DFT results

Task: estimate the DFT (PBEsol) result for orthorhombic intermetallic BaCaPd2Al4 (Amm2, orthorhombic).
Answer: formation enthalpy -0.6 eV per atom

Q: What does DFT (PBEsol) give for orthorhombic AsPRu (Pmn2_1, orthorhombic)?
A: The lowest optical phonon frequency at Γ (imaginary shown as negative) is 134.2 1/cm.

Q: What does DFT (PBEsol) give for Y2MoO2 (I4/mmm) (remark: not the ground state)?
A: The total magnetic moment per atom is 0.8 μB per atom.

Q: What does SCAN give for MgCuZn2 (P4/mmm)?
A: The calculated band gap is 0.0 eV.

Q: What does r2SCAN meta-GGA give for trigonal MgO6SeSn (P312, trigonal) (remark: doubtful)?
A: The directional harmonic mean hole mass ⟨1/mh*⟩⁻¹ is 3.918 m0.

Task: estimate the N12 result for monoclinic SSeTe2Zn4 (Cm, monoclinic) ([010] axis strained by +3%, remaining dimensions unchanged).
Answer: strain energy per atom 5.536 meV/atom and stress along the uniaxial loading direction (positive for tension) 2.656 GPa

Task: estimate the r2SCAN meta-GGA result for ZrNb5 (Cmmm).
Answer: calculated band gap 0.0 eV

Q: What does HSE06 hybrid DFT give for tetragonal intermetallic SrMg2La (P4/mmm, tetragonal) (remark: doubtful: it includes the strain energy of another functional's geometry)?
A: The formation enthalpy is -0.1 eV per atom.

Task: estimate the TM result for LiNaSO4 (I-4).
Answer: volume 13 Å3/atom
Experiment gives LiNaSO4 (P31c) a volume of 11.83 Å³/atom (296 K, diffraction).

Task: estimate the DFT (PBEsol) result for trigonal ClMgPSr (P3m1, trigonal).
Answer: static dielectric constant 9

Q: What does DFT (PBEsol) give for cubic intermetallic LiTaIrGa (F-43m, cubic)?
A: The formation enthalpy is -0.6 eV per atom.

Task: estimate the r2SCAN meta-GGA result for tetragonal H2HfS (I4mm, tetragonal) (in the unit cell of HfSeH2).
Answer: calculated band gap 0.9 eV